DFT results

compound & space group & system & theory & remark & result & observed \\
\hline
1T-stannic sulfide & - & sheet, 2 layers & HSE06@PBE & - & conduction band minimum below the vacuum level 5.0 eV & SnS2 (P-3m1): electron affinity 4.16 eV (single crystal, 300 K, slight surface contamination, possible band bending, XPS and IPES) \\
wurtzite aluminum monophosphide & P63mc & neutral Al antisite on the P site, 36-atom cell, P-rich & SevenNet-l3i5 (machine-learned potential) & - & defect formation energy 4.6 eV & - \\
wurtzite zinc telluride & P63mc & (11-20) face, 4.3 Å film & GGA-PBEsol & - & surface energy γ 0.3 J/m^2 & ZnTe (F-43m): surface energy 0.56 J/m² ((110) face, fracture energy, fracture experiments) \\
GaInAsBi & P3m1 & (11-20) face, 8.7 Å film & DFT-LDA & - & surface energy γ 0.5 J/m^2 & - \\
Ga6P3Sb2As & P1 & neutral Sb vacancy, 48-atom cell, from the pure elements & r2SCAN meta-GGA & doubtful & defect formation energy 2.6 eV & - \\
C49 titanium disilicide & Cmcm & (001) face, 8.9 Å film & GGA-PBE & doubtful: it includes the strain energy of another functional's geometry & surface energy γ 1.6 J/m^2 & - \\
WSeTe & P-6m2 & Nb substituting for W (next to 6 Te), 1 in 8 & GGA-PBE & - & calculated max. energy gap near E_F 0.402 eV; calculated ε(lowest unoccupied) − ε(highest occupied) 0.000 eV & - \\
TiSn2Se6 & P-3m1 & Bi at the Sn position, 1 in 8 & PBE+D3(BJ) & doubtful & total magnetization of the cell 0.417 μB; largest on-site spin moment 0.017 μB & - \\
hcp Ru & P63/mmc & - & LDA (VWN) & - & density of states N(E) averaged over approximately E_F ± 0.2 eV 0.792 states/eV per atom & - \\
orthorhombic osmium diboride & Pmmn & neutral Os monovacancy, 24-atom cell & rSCAN & - & density of states N(E) averaged over approximately E_F ± 0.4 eV 0.220 states/eV per atom & - \\
wurtzite GaSb & P63mc & - & GGA-PBEsol & - & formation enthalpy -0.1 eV per atom & GaSb (F-43m): formation enthalpy -41.9 kJ/mol \\
InSb3SeTe5 & Pm & sheet, 1 layer & PBE+D3(BJ) & doubtful & conduction band minimum below the vacuum level 4.6 eV & - \\
NbMoSe4 & P-6m2 & neutral Mo vacancy, 24-atom cell, from the pure elements & DFT-LDA & doubtful: it includes the strain energy of another functional's geometry & defect formation energy 5.3 eV & - \\
HfZr3Sn4Te16 & - & sheet & r2SCAN meta-GGA & - & density of states N(E) averaged over approximately E_F ± 0.4 eV 0.320 states/eV per atom & - \\
double perovskite Cs2AgSbCl6 & Fm-3m & - & PW91 & - & calculated E_g 1.4 eV & - \\
WSeS & - & sheet & GGA-PBE & doubtful & conduction band minimum below the vacuum level 3.3 eV & - \\
In2CN & R-3m & (11-20) face, 6.7 Å film & GGA-PBE & - & vacuum work function 4.7 eV & - \\
Mg4SiGe & P4/mmm & - & GGA-PBE & - & K_0 53 GPa & - \\
Sr3ZrHf2O9 & Cmmm & - & MACE-MPA-0 (machine-learned potential) & - & maximum zone-centre vibrational frequency of the computational cell 804.6 cm-1 & - \\
MgPbO2 & P4/nmm & (100) face, 6.4 Å film & GGA-PBE & - & calculated E_g 2.1 eV & - \\
KAuS & Cmcm & (100) face, 15.7 Å film & r2SCAN meta-GGA & - & ionization potential 4.5 eV & - \\
Ga4AlAsP3Sb & Cm & - & PBE+D3(BJ) & doubtful: it includes the strain energy of another functional's geometry & mixing energy relative to Ga4AlAs4Sb and Ga4AlP4Sb in the Cm structure 0.694 meV atom⁻¹ & - \\
Zn4Se3S & P-43m & - & PBEsol0 & - & calculated E_g 2.9 eV & - \\
MgZnO2 & - & (11-20) film, about 8 Å thick ({110} on the underlying cubic axes), with Hg for the outermost Zn & HSE06@PBE & - & conduction band minimum below the vacuum level 3.0 eV & - \\
A-type scandium sesquioxide & - & (0001) face, 5.6 Å film & GGA-PBE & - & ionization potential 7.0 eV & - \\
SnZnSe2 & R3m & sheet, 1 layer & rev-vdW-DF2 & doubtful: it includes the strain energy of another functional's geometry & formation enthalpy -0.3 eV per atom & - \\
Si2GeSn & P3m1 & (11-20) surface, 10.3 Å film, hydrogen-capped & GGA-PBE & - & ionization potential 4.6 eV & - \\
InSbTe2Se & - & sheet & r2SCAN meta-GGA & doubtful & conduction band minimum below the vacuum level 4.2 eV & - \\
SnGeO4 & Cmmm & (010) surface, 16.4 Å film & SevenNet-l3i5 (machine-learned potential) & - & surface energy γ 1.0 J/m^2 & - \\
Hf4Tl3 & P6/mmm & - & SCAN & - & density of states N(E) averaged over approximately E_F ± 0.4 eV 0.334 states/eV per atom & - \\
Co2NiSi6 & I4/mmm & (100) face, 7.5 Å film & GGA-PBE & - & density of states N(E) averaged over approximately E_F ± 0.2 eV 0.528 states/eV per atom & - \\
GaAlO3 & R3c & (11-20) face, 7.3 Å film & GGA-PBEsol & - & conduction band minimum below the vacuum level 4.8 eV & - \\